| Compound | Symmetry | Case | measured | Method | Remark | Result |
|---|---|---|---|---|---|---|
| Sb2AlFeO6 | Pmm2 | - | - | DFT (PBE) | not the ground state | hole mass (harmonic mean over directions) 0.406 m_e; largest spin moment on one atom 4.148 μB |
| K2Na2OI2 | I4/mmm | - | - | DFT (PBE) | - | volume 32.4 Å³ per atom |
| HfSi (hafnium monosilicide) | Fm-3m | - | - | optB88-vdW | - | density of states at the Fermi level 0.247 states/eV per atom |
| ScGa2Al2N5 | C2/m | - | - | DFT (PBE) | - | mean distance from the Ga site to its 6 nearest neighbours 2.137 Å |
| BaCaHg2O4 | P4/mmm | - | - | DFT (PBE) | - | density 7.703 g/cm³; mean distance to the nearest neighbour 2.383 Å; lattice constant a 4.468 Å; lattice constant c 6.938 Å; mean distance from the Hg site to its 4 nearest neighbours 2.234 Å |
| Na3VP2Cl2 | Fmm2 | - | - | PET-OMat-S (machine-learned potential) | - | formation energy -0.79 eV per atom |
| Sn4S5Se3 | Cm | - | - | PET-OMAD-S+D3(BJ) (machine-learned potential) | - | shear modulus (Hill average) 23.56 GPa; Young's modulus (Hill average) 59.83 GPa; Poisson's ratio (Hill average) 0.270 |
| BiInGa2O6 | R3 | sheared by +3.6% between the [1-100] and [0001] axes | - | PBE0@PBE | - | computed smallest direct gap 4.298 eV |
| RhSb3 (rhodium triantimonide) | Im-3 | - | volume 24.59 Å³/atom (diffraction) | SevenNet-0 (machine-learned potential) | - | volume 25.8 Å³ per atom |
| Mg3CdZn2Te6 | P3m1 | - | - | MS2 | - | computed band gap 1.35 eV |
| HfZr3O8 | I-42m | (001)-plane biaxial strain: +2.25% | - | DFT (PBE) | - | energy relative to the unstrained cell 18.25 meV/atom; mean in-plane stress, positive in tension 11.15 GPa |
| InGa3Sb3As | Cm | - | - | DFT-LDA | without LO-TO splitting | highest zone-center phonon frequency 248 cm⁻¹ |
| Ni2PdIn3 | Cmmm | pressure: 3 GPa | - | DFT (PBEsol) | - | computed band gap 0.00 eV |
| fluorite-type LuH2 | Fm-3m | +1% biaxial strain in the (111) plane | unstrained LuH2 (Fm-3m): volume 10.62 Å³/atom (diffraction) | r2SCAN meta-GGA | - | volume 10.6 Å³ per atom |
| Al3PAsSb | Imm2 | - | - | WC | doubtful | mean electron effective mass 0.33 electron masses |
| YAg4In | F-43m | ε_biax = -1.5% in the (001) plane, all other strains zero | - | vdW-DF | doubtful | density of states within about 0.2 eV of the Fermi level 0.072 states/eV per atom |
| WCrB8 | C2/m | (001)-plane biaxial strain: +1.2% | - | MACE-MPA-0 (machine-learned potential) | - | energy relative to the unstrained cell 4.388 meV/atom; mean in-plane stress, positive in tension 7.125 GPa |
| LiCu2 | P-3m1 | - | - | PET-OMAD-S (machine-learned potential) | - | elastic constant C44 22.97 GPa; Poisson's ratio (Hill average) 0.332; longitudinal speed of sound in a polycrystal 4.529 km/s; transverse speed of sound in a polycrystal 2.273 km/s; elastic Debye temperature 333.2 K |
| Si3Ge5 | Pmm2 | (100)-plane biaxial strain: +0.75% | - | LAK | - | computed band gap 0.86 eV |
| Hf6BSn2 | P-62m | in the unit cell of Ti6BSn2 | - | WC | - | density of states within about 0.2 eV of the Fermi level 0.509 states/eV per atom |
| As4Se3S3 | - | two-dimensional structure, uniaxial Δa/a0 = +2%, with a the shortest lattice vector | - | DFT (PBE) | doubtful | hole mass (harmonic mean over directions) 1.393 m_e |
| MoAg | Cmmm | ε_biax = +2.4% in the (010) plane, all other strains zero | - | LAK | - | density of states within about 0.2 eV of the Fermi level 0.768 states/eV per atom; mean Fermi velocity 5.247 10⁵ m/s |
| sphalerite-type cadmium(II) telluride | - | (111)-plane biaxial strain: +2% | unstrained CdTe (F-43m): volume 34.01 Å³/atom (diffraction) | bond-order (force field) | - | volume 35.0 Å³ per atom |
| Au4Ag | C2/m | - | - | PET-OMAD-S (machine-learned potential) | - | volume 16.9 Å³ per atom |